Simulation summary

Ca3FeRuO8 (space group R3m, no. 160) / AM05+U / theoretical bandgap energy: 0.0 eV
La3Pt2Ge2 (space group Immm, no. 71) / HSE03+SOC / theoretical bandgap energy: 0.0 eV
RaAgSF (space group P4/nmm, no. 129), under uniaxial strain of +3% in the [001] direction / HSEsol / theoretical bandgap energy: 2.1 eV
Ir2TiGa (space group Fm-3m) / LDA / theoretical bandgap energy: 0.0 eV
rocksalt InSe, external pressure of 1.5 GPa / HSE06 / theoretical bandgap energy: 0.0 eV [lab value: InSe (phase not stated) at ambient pressure: band gap = 1.3 eV (300 K)]
Ti4CdSb (space group P-6m2, no. 187) / mBEEF / theoretical bandgap energy: 0.0 eV
BaSrZrMnO6 (space group F-43m, no. 216), uud spin arrangement / r²SCAN / theoretical bandgap energy: 2.4 eV
BaMg2Si2O7 (space group C2/c), +2% uniaxial strain along [100] / PBEsol / theoretical bandgap energy: 4.6 eV
Mn2As2O7 (space group C2/m), spins alternating (100) planes / HSE06 / theoretical bandgap energy: 3.1 eV
NiGaF5 (space group Immm, no. 71), lattice fixed to that of ZnGaF5 / r2SCANh / theoretical bandgap energy: 4.4 eV
RbBiS2 (space group R3m, no. 160) / HSE06 / theoretical bandgap energy: 2.0 eV [lab value: RbBiS2 (R-3m): band gap = 1.36 eV (300 K, thermal gap)]
NbNiPt (space group Pma2, no. 28) / HISS / theoretical bandgap energy: 0.0 eV